DFT results

With DFT (PBEsol), we obtain for CrNi (space group P4/mmm) (fixed CrPt cell) a magnetization M of 0.00 Bohr magnetons per atom.

Calculations on KLuTe2 (space group P63/mmc) with BEEF-vdW yield a minimum optical phonon frequency ω_min at the Γ point (imaginary modes negative) of 21.55 cm-1.

Calculations on carbon disulfide (space group Pbcn) with r2SCAN meta-GGA (remark: doubtful) yield an average electron effective mass of 1.64 mₑ.

With MEAM (force field), we obtain for CoNi3 (space group I4/mmm) a K_0 of 195 GPa.

Calculations on Fe2Mo (space group P63/mmc) (biaxially strained by -0.75% in the (11-20) plane) with DFT (PBEsol) yield a cell volume per atom of 11.6 Å³ per atom.

Calculations on Cd3Zn2Te5 (space group Cm) (+0.8% biaxial strain in the (100) plane) with DFT (PBEsol) yield a total energy per atom referenced to zero strain of 0.800 meV per atom and a mean in-plane stress σ_∥ (positive = tensile) of 0.574 GPa.

With HSE06 hybrid DFT, we obtain for Pt2Ni3Pb4 (space group P3m1) (pressurized to 9 GPa) an electronic DOS in a window of about ±0.2 eV centered on the Fermi energy of 0.344 states/eV per atom.

With BLYP, we obtain for CoPt4Ge3 (space group I4/mmm) (fixed CoPt4Cu3 cell) an electronic DOS in a window of about ±0.4 eV centered on the Fermi energy of 0.730 states/eV per atom and a maximum local spin moment of 0.977 μ_B.

With rVV10, we obtain for C14H8N2 (space group P21) (pressurized to 3 GPa) (remark: doubtful: this method may have relaxed the cell to another structure than the given one) a cell volume per atom of 8.9 Å³ per atom. Experiment gives C14H8N2 (P21) at ambient pressure a volume of 10.79 Å³/atom (173 K, diffraction).

With rVV10, we obtain for carbon ditelluride (space group P42/mnm) a cell volume per atom of 35.1 Å³ per atom.

Calculations on manganese(II) nitride (space group I4/mmm) (under biaxial strain of +2% in the (001) plane, other dimensions fixed) with PET-OMat-S (machine-learned potential) (remark: not the ground state) yield a total energy per atom referenced to zero strain of 8.823 meV per atom and a mean in-plane stress σ_∥ (positive = tensile) of 6.456 GPa.

With r2SCAN meta-GGA, we obtain for MgCdCu3Sn (space group P63mc) a ρ_calc of 7.619 g/cm^3, an avg. NN distance r_NN of 2.654 Å, an a of 5.158 Å, a lattice constant c of 8.440 Å and an average nearest-neighbor distance at the 6-coordinate Sn site of 2.624 Å.

With r2SCAN meta-GGA, we obtain for Ni2AgCu3Al2 (space group R3m) a cell volume per atom of 12.4 Å³ per atom.

Calculations on calcium nitride chloride (space group R-3m) (shear strain of +1.5% between the [1-100] and [11-20] directions) with PET-OMat-S (machine-learned potential) yield a total energy per atom referenced to zero strain of 0.618 meV per atom and a shear stress τ of 0.676 GPa.

With HISS, we obtain for Mn2Ir2Co2GaSi (space group P-4m2) (+1.5% biaxial strain in the (001) plane, other dimensions held) a computed E_g of 0.00 eV.

Calculations on K2HgCl4 (space group C2/m) with DD-RSH-CAM yield a computed E_g of 5.45 eV.

Calculations on Zr7Mo (space group P4/mmm) with SevenNet-0 (machine-learned potential) yield a cell volume per atom of 22.5 Å³ per atom.

Calculations on H2Zn2O3 (space group P-3m1) with BEEF-vdW yield a cell volume per atom of 9.7 Å³ per atom.

Calculations on manganese diboride (space group P6/mmm) with HSE06 hybrid DFT yield a computed E_g of 0.00 eV. Experiment gives it a band gap of 0 eV (a metal, no gap).

With r²SCANh, we obtain for LuScTa2O8 (space group P2) (biaxially strained by -0.75% in the (100) plane) a computed smallest valence-to-conduction band gap at the same k-point of 5.559 eV.

With DFT (PBEsol), we obtain for Cu2HgGeSeS2Te (space group Cm) a minimum optical phonon frequency ω_min at the Γ point (imaginary modes negative) of 31.21 cm-1.

With DFT-LDA, we obtain for L12 Fe3Ga (space group Pm-3m) (120° magnetic order) an electronic DOS in a window of about ±0.2 eV centered on the Fermi energy of 1.577 states/eV per atom, a mean magnitude of the group velocity on the Fermi surface of 1.235 10⁵ m/s, a maximum local spin moment of 1.650 μ_B and a relative energy ΔE (FM start = 0) of 195.1 meV per Fe atom. Experiment gives Fe3Ga (Fm-3m) an ordered moment of 2.5 μB (for Fe).

With PET-MAD-S 1.6+D3(BJ) (machine-learned potential), we obtain for InAl5P6 (space group C222) a heat of formation of -0.65 eV per atom.

Calculations on rhombohedral Se (space group R-3) with PBEsol+D3+SOC yield a direction-averaged hole mass m_h (harmonic mean) of 1.202 mₑ. In experiments on Se (trigonal, P3121), the hole mass is 1.4 m_e (density-of-states).

With WC, we obtain for LaYSbBi (space group R3m) (uniaxial strain ∥ [11-20]: -2%) an electronic DOS in a window of about ±0.2 eV centered on the Fermi energy of 0.162 states/eV per atom and a mean magnitude of the group velocity on the Fermi surface of 6.006 10⁵ m/s.

Calculations on Co2RhNi2Al5 (space group Amm2) (biaxially strained by +0.5% in the (010) plane) with r2SCAN meta-GGA yield a cell volume per atom of 12.0 Å³ per atom.

With PBEsol+DMFT, we obtain for MnAu3Mg (space group P21/m) (fixed MnAu3Al cell) a largest paramagnetic-state d-shell local moment at long times of 3.715 μ_B and a largest instantaneous d-electron local moment of 3.814 μ_B.

Calculations on C14H8Se2 (space group Pbca) (at 4 GPa) with rVV10 yield an average electron effective mass of 1.40 mₑ.

Calculations on wurtzite cadmium telluride (space group P63mc) (biaxially strained by -0.8% in the (10-10) plane) with r2SCAN meta-GGA yield a direction-averaged hole mass m_h (harmonic mean) of 0.263 mₑ, a total energy per atom referenced to zero strain of 1.005 meV per atom and a mean in-plane stress σ_∥ (positive = tensile) of -0.490 GPa. Experiment gives unstrained CdTe (zincblende, F-43m) a hole mass of 0.66 m_e.

With MACE-MPA-0+D3(BJ) (machine-learned potential), we obtain for Ca2ZrTiO6 (space group P4/mmm) a heat of formation of -3.27 eV per atom.

With DFT (PBEsol), we obtain for Ga3AlN4 (space group P3m1) (uniaxial strain ∥ [0001]: +1.6%, transverse dimensions constant) an average electron effective mass of 0.20 mₑ.

Calculations on 8H-silicon carbide (space group P63mc) with r2SCAN meta-GGA yield a median optical transition energy E_med of 8.008 eV.